DFT results

When the yttrium hafnium tantalum germanide Y₂HfTa₂Ge₄ in P2₁ is calculated with r2SCAN meta-GGA, the volume is 19 Å³ per atom. When Y7Sc4AlN12 in Cm is calculated with r²SCANh, the volume is 13 Å³ per atom. When RbNa2TaP8 in P4/nnc is calculated with r²SCAN+rVV10, the volume is 26 Å³ per atom. We ran r2SCAN meta-GGA on the cerium bismuth thorium oxide Ce₈BiTh₃O₂₄ in P3m1 and found that its volume is 14 Å³ per atom. When Sr₃AcMnFeTi₂O₁₂ in I4₁/amd is calculated with r2SCAN meta-GGA, the volume is 12 Å³ per atom. Experimentally, Sr2Nb2O7 (Cmc21) has a volume of 13.58 Å³/atom (diffraction). We ran r2SCAN meta-GGA on Sr2Nb2O7 in Fd-3m and found that its volume is 14 Å³ per atom. We ran r2SCAN meta-GGA on LaPd2 in Pnma and found that its volume is 21 Å³ per atom. When the lithium tungsten molybdenum oxide Li₁₂WMo₅O₂₄ in P1 is calculated with HSE06 hybrid DFT, the volume is 14 Å³ per atom. When Sb₈Te in P3̄m1 is calculated with r²SCAN+rVV10, the volume is 30 Å³ per atom. When Zr3CoAs2 in Pnma is calculated with r2SCAN meta-GGA, the volume is 18 Å³ per atom. When La16AgNi7O32 in P-1 is calculated with r²SCAN+U, the volume is 14 Å³ per atom. When the lanthanum yttrium hafnium nitride La₂Y₅Hf₆N₁₅ in C2/m is calculated with r2SCAN meta-GGA, the volume is 14 Å³ per atom.